Task: estimate the PBEsol result for wurtzite ZnS.
Answer: single-crystal elastic constant C33 149.0 GPa, single-crystal elastic constant C44 28.21 GPa, isotropic Poisson ratio (VRH) 0.311, longitudinal sound speed in the polycrystalline material 5.413 km s⁻¹, v_t (polycrystal) 2.833 km s⁻¹ and Debye temperature (elastic) 351.9 K
In the lab, it shows a C33 of 140 GPa (single crystal, ultrasonic), a C44 of 28.6 GPa and a Poisson's ratio of 0.31 (single crystal). In the lab, ZnS (F-43m) shows a transverse speed of sound of 2.78 km/s (from the shear modulus and density). In the lab, ZnS (phase not stated) shows a Debye temperature of 315 K. In the lab, ZnS (sphalerite, F-43m) shows a longitudinal speed of sound of 5.38 km/s (isotropic polycrystalline average).

Task: estimate the PBEsol result for NbTi3Si2Ge2 (space group Pmmm) (+2.25% shear strain between [001] and [010]).
Answer: density of states N(E) averaged over approximately E_F ± 0.2 eV 0.613 states/eV per atom, E_strained − E_unstrained 0.196 meV atom⁻¹ and τ 0.165 GPa